zeta-niobium pentoxide, aluminum substitutional on niobium, substitution level 1/8; HSE06 hybrid DFT; substitution energy E_sub 4.59 eV
Au₂Bi₄Rh [C2/m], neutral rhodium antisite on the gold site (next to 2 Au and 6 Bi), 28-atom cell, chemical potentials of the pure elements; r2SCAN+SOC (remark: doubtful: it includes the strain energy of another functional's geometry); formation energy 0.16 eV
WC-type hafnium monosulfide(11-20) surface [P-6m2], 10.1 Å thick layer; TASK; calculated electronic band gap 0.00 eV
CuGa₃Ir₄La₂ [P-4m2], neutral copper self-interstitial, supercell of 30 atoms; r2SCAN meta-GGA; largest displacement of a host atom 0.460 Å
AlAs₂In(11-20) surface [P3m1], 12.4 Å thick layer; DFT-LDA (remark: doubtful: it includes the strain energy of another functional's geometry); surface energy 0.65 J/m²
Sr2AlBiO6 [I4/m], (100) surface, 8.3 Å film; r2SCAN+rVV10; ionization potential 5.89 eV
La3GeS2 [P-3m1], Sb substituting for Ge, 1 in 4; DFT (PBEsol); substitution energy E_sub -0.81 eV
MgSiO3 post-perovskite [Cmcm], Sn substituting for Si, 1 in 12; DFT-LDA (remark: doubtful: it includes the strain energy of another functional's geometry); substitution energy E_sub 5.09 eV
CuNiSr₂(11-20) surface [R3m], 4.2 Å thick layer; r2SCAN+rVV10; mean density of states in a window of roughly ±0.2 eV centred on EF 0.753 states/eV per atom
AlLa₃O [Cmcm], zirconium substitutional on lanthanum (15-fold site), substitution level 1/18; HSE06 hybrid DFT; substitution energy E_sub 0.52 eV
MoN₄Ti₄ [I4/m]; HSE06 hybrid DFT (remark: doubtful: it includes the strain energy of another functional's geometry); E_form -1.56 eV atom⁻¹
MnCoO4 [Imma], (110) surface, 4.0 Å film; r2SCAN meta-GGA (remark: doubtful); ionization potential 5.90 eV
AgAl₃Ni₂(110) surface [P4/mmm], 10.2 Å thick layer; rev-vdW-DF2 (remark: doubtful: it includes the strain energy of another functional's geometry); surface energy 1.51 J/m²
Ir₃Sn₂Ti₂(11-20) surface [R3m], 11.0 Å thick layer; r2SCAN meta-GGA; ⟨dNN⟩ 2.596 Å; slab thickness d between the centres of the outermost atoms 9.495 Å; minimum interatomic distance 2.451 Å
Mg₂S₂SeZn(110) surface [Cmc2₁], 6.0 Å thick layer; vdW-DF-cx (remark: doubtful: it includes the strain energy of another functional's geometry); surface energy 0.64 J/m²
trigonal Se [P3121], Al substituting for Se, 11.1% Al; rSCAN; calculated E_gap (HOMO-LUMO) 0.000 eV
Ge₆Lu₄Rh₇ [Im-3m], neutral rhodium self-interstitial, 34-atom cell, chemical potentials of the pure elements; DFT (PBEsol); formation energy 2.79 eV
KCNS, (010) film, about 13 Å thick, with Se for the outermost S; DFT (PBEsol); EA 1.95 eV
Cd₃Se₃Te₂Zn₂ [P1], arsenic substitutional on selenium (next to 4 Cd), substitution level 1/9; r2SCAN+D3(BJ); calculated largest gap near EF 0.951 eV; calculated E_gap (HOMO-LUMO) 0.000 eV
Co₂Ni₅Pd₇ [P3m1], gold substitutional on nickel (site 5 of 5), 6.67% Au-doped; r2SCAN meta-GGA; a-axis length 2.683 Å; c-axis lattice parameter 29.75 Å; ⟨dNN⟩ (dopant site, 12-fold coordination) 2.695 Å; change in cell volume per atom 1.262 %
As₂Pd₇Zr [Fmmm], gold substitutional on palladium (12-fold site), substitution level 1/21; DFT (PBEsol); mean density of states in a window of roughly ±0.4 eV centred on EF 0.457 states/eV per atom
Al₆C₃N₂ [R-3m], sulfur substitutional on carbon (6-fold site), substitution level 1/12; r2SCAN meta-GGA (remark: doubtful); total spin magnetic moment of the cell 0.444 μB; largest atomic spin magnetic moment 0.018 μB
Hf₃N₆Sc₂Y(010) surface [C2/m], 9.6 Å thick layer; r2SCAN+D3(BJ)+SOC (remark: doubtful: it includes the strain energy of another functional's geometry); surface energy 3.53 J/m²
Bi₂Co₂ScTa(110) surface [Pmn2₁], 7.7 Å thick layer; HSE06 hybrid DFT; ⟨dNN⟩ 2.482 Å; slab thickness d between the centres of the outermost atoms 7.037 Å; minimum interatomic distance 2.303 Å
Pt5Cu3 [R-3m]; DFT (PBEsol); atomic volume 13.9 Å^3/atom
Co₂EuSi₂ [I4/mmm]; DFT (PBEsol); bulk modulus 128 GPa
AgAu₆ [P4/mmm]; r2SCAN+SOC; mean density of states in a window of roughly ±0.4 eV centred on EF 0.243 states/eV per atom
AsCu₂NiS₄ [I-42m], silver substitutional on copper, substitution level 1/8; HSE06 hybrid DFT (remark: doubtful: it includes the strain energy of another functional's geometry); substitution energy E_sub 0.70 eV
Cd₃Mg₂Te₅ [Cm], mercury substitutional on cadmium (site 1 of 2), substitution level 1/9; HSE06 hybrid DFT; calculated largest gap near EF 2.014 eV; calculated E_gap (HOMO-LUMO) 2.014 eV; vs experiment: Cd0.6Mg0.4Te (alloy, F-43m): band gap 2.35 eV (film, 5 K)
Co₃Fe₂Mn₂(100) surface [Imm2], 6.1 Å thick layer; DFT (PBEsol) (remark: doubtful); ⟨dNN⟩ 2.372 Å; slab thickness d between the centres of the outermost atoms 5.079 Å; minimum interatomic distance 2.310 Å
CaCl₆CsSb(11-20) surface [P312], 3.5 Å thick layer; HSE12; EA 3.70 eV
AsSc₂(001) surface [P4/nmm], 7.4 Å thick layer; r2SCAN+D3(BJ)-ATM; work function 2.36 eV